Calculated properties

Experiment gives unstrained Cs2PtCl6 (Fm-3m) an optical gap of 2.16 eV (powder). HSEsol gives Cs2PtCl6 (cesium platinum chloride) in #225 (-1.5% axial strain in the [001] direction) a computed min. direct gap of 3.406 eV.

PBEsol predicts that InAg7O4 in P2/m (remark: doubtful: the gap is so narrow that the bands may be inverted) has an orientationally averaged effective hole mass (harmonic average) of 0.637 m_e.

MACE-MPA-0 (machine-learned potential) predicts that NbMo intermetallic in #221 has an E_f of -0.1 eV/atom.

Experimentally, unstrained AgO4I (I41/a) has an optical gap of 1.69 eV (powder, direct, UV-vis diffuse reflectance). HSE06+D3(BJ) predicts that AgO4I in #121 ((001) plane strained biaxially by +2%) has a computed band gap of 1.8 eV.

PBEsol predicts that an isolated sheet of SnSSe (in the TiSSe lattice) (remark: doubtful) has an IP of 4.7 eV.

r2SCAN gives ordered Ta0.5Nb0.5N in #38 (+1% axial strain in the [100] direction) a largest N–ligand distance in the first coordination shell of 2.239 Å and a mean lateral strain ε_lat of -0.181 %.

LDA predicts that L12 PdFe3 in Pm-3m has an E_f of 0.1 eV/atom.

PET-OMAD-S (machine-learned potential) gives rock-salt AlP in #225 a V/N of 16 A^3/atom.

PBEsol predicts that PbZnTe2 (lead zinc telluride) in #166 has a V/N of 27 A^3/atom.

LDA gives ordered Sc0.4In0.2Al0.4N in #166 a V/N of 10 A^3/atom.

PBE predicts that SrHfO3 in Cmcm (+0.5% uniaxial strain along [100]) has an electron band mass of 0.58 m_e.

Experiment gives unstrained NbC (Fm-3m) a zone-centre TO phonon of 17 THz (zone-centre optical mode, TO and LO not distinguished). PET-MAD-S 1.6 (machine-learned potential) gives rock-salt NbC in #225 ((001) plane strained biaxially by +1.6%) (remark: without LO-TO splitting) a highest phonon wavenumber at q = 0 (without LO–TO splitting) of 452 cm^-1.

Measurements on KPb2Cl5 (monoclinic, P21/c) at ambient pressure find a band gap of 4.79 eV. PW91 predicts that KPb2Cl5 (potassium lead chloride) in #140 (at p = 3 GPa) has a computed band gap of 3.6 eV.

PBEsol predicts that InGaAlSb3 (indium gallium aluminum antimonide) in #44 (applied [010]–[100] shear of +4.5%) has a mean distance to the closest neighbouring atom of 2.692 Å, a min. Ga–1NN distance of 2.666 Å and a largest Ga–ligand distance in the first coordination shell of 2.675 Å.

In the lab, ZrO2 (P42/nmc) shows a highest zone-centre phonon of 648 cm⁻¹ (tetragonal, powder, Raman spectroscopy). PBE gives ZrO2 in P42/nmc (remark: without LO-TO splitting) a highest phonon wavenumber at q = 0 (without LO–TO splitting) of 621 cm^-1.

PBE gives FeNiP (iron nickel phosphide) in #6 (ε_biax = +2% in the (010) plane, all other strains zero) (remark: doubtful) a density of states N(E) averaged over approximately EF ± 0.2 eV of 0.446 states/eV per atom, a spin polarization P close to the Fermi level of -52.39 % and an energy difference ΔE with respect to the unstrained lattice of 12.41 meV/atom.